Computed values

With PBE+U, we obtain for Sr2LuV2O7 (space group I4mm) an enthalpy of formation of -3.1 eV/atom.
Calculations on VWO4 (space group Cmmm, #65) (at the lattice parameters of NbWO4) with DFT-PBE yield a computed band gap of 0.0 eV.
Calculations on α-CsSnBr3 (uniaxially strained by +1% along [110]) with GLLB-SC yield a directionally averaged hole effective mass (harmonic mean) of 0.108 m₀.
Calculations on rocksalt WC with PET-OMAD-S (machine-learned potential) yield a V/N of 10 A^3/atom. Experimentally, WC (P-6m2) has a volume of 10.32 Å³/atom (diffraction).
With r2SCANh, we obtain for H2TeO3 (space group P1, #1) (P = 10 GPa) a computed band gap of 4.1 eV.
With GLLB-SC, we obtain for TiSiO4 (space group Cmmm, #65) (-2.25% equibiaxial strain in (010), other strain components zero) a computed smallest valence-to-conduction band gap at the same k-point of 2.991 eV.
Calculations on Ta2NbW3 (space group Cmmm, #65) (under biaxial strain of -1% in the (001) plane) with DFT-PBEsol yield a V/N of 16 A^3/atom.
With PET-MAD-S 1.6+D3(BJ) (machine-learned potential), we obtain for CaSe2 (space group I4/mmm) (+2% uniaxial strain along [001]) a V/N of 27 A^3/atom.